First-principles data

tantalum tungsten sulfide Ta3WS8 (space group P63/mmc, hexagonal); r²SCAN, from the optical spectrum; intraband plasma frequency 1.71 eV
cesium lutetium tungsten oxide Cs11Lu5W12O49 (space group R3m, rhombohedral); r²SCAN, on the structure from r²SCAN; high-frequency dielectric constant calculated with r2SCAN 2.91
thortveitite-type scandium pyrogermanate; DFT-r2SCAN; slope of wavenumber versus pressure for the highest mode at the Brillouin zone centre 5.45 cm⁻¹ per GPa; Grüneisen constant of the highest-wavenumber vibration at the Brillouin zone centre 0.81; pressure shift rate dν/dP of the highest-wavenumber Raman band 5.63 cm⁻¹ per GPa; min. mode Gruneisen parameter at Γ (wavenumbers over 50 cm⁻¹) -1.74; bulk modulus under hydrostatic pressure 152 GPa; ω_max(Γ) without LO-TO splitting 1032 1/cm
Li-Ba-Au compound Li8BaAu (space group P-3m1, trigonal); r²SCAN+rVV10; cell volume per atom 23.5 Å³ per atom
Sr2HgAs2 (space group Cmc21); DFT-r2SCAN; r2SCAN high-frequency relative permittivity 10.86
Ag-Zn compound AgZn (space group Pnma, orthorhombic); DFT-r2SCAN; crystal density 9.23 g/cm³; E_hull (compound itself excluded from the hull) 17 meV atom⁻¹; crystal binding energy relative to isolated atoms 2.20 eV per atom; DOS at the Fermi level 0.28 per eV per atom
TaO2I2 (space group I4/mmm); DFT-PBE; calculated band gap 0.00 eV
double perovskite TaNdSr2O6; DFT-HSE06 (remark: 4f levels left out); calculated min. direct gap 5.44 eV
tin dioxide (space group C2/m, monoclinic); DFT-HSE06; calculated min. direct gap 3.26 eV [observed: SnO2 (P42/mnm): band gap = 3.6 eV (300 K, optical)]
CdHgAsBr (space group Pmma, orthorhombic); r²SCAN+rVV10; electron DOS mass 0.19 m_0; minimum directional electron effective mass 0.13 m_0; m*_e along the heaviest axis 0.29 m_0; energy separation to the next conduction band at the CBM 0.97 eV; density of states effective mass of holes m_dh 2.30 m_0; hole effective mass in the lightest direction 0.19 m_0
dysprosium scandium sulfide Dy3Sc2S6 (space group C2/m, monoclinic); r²SCAN, from the optical spectrum; intraband plasma frequency 4.28 eV
aluminum tin fluoride AlSnF5 (space group Immm, orthorhombic); DFT-r2SCAN; calculated band gap 4.09 eV
ThIBr (space group P63/mmc); r²SCAN, for the best-conducting or the mean polarisation; energy of the lowest-lying plasmon mode for the most conducting or the mean polarization 1.81 eV
La-Mg-Ag compound La6Mg2Ag (space group P-62m, hexagonal); DFT-r2SCAN; calculated band gap 0.00 eV
Cu-Be-Al compound Cu4Be3Al (space group Im-3m, cubic); DFT-r2SCAN; cell volume per atom 10.5 Å³ per atom
Hg2HfF6 (space group R3m); DFT-r2SCAN; net spin moment 0.00 μB/atom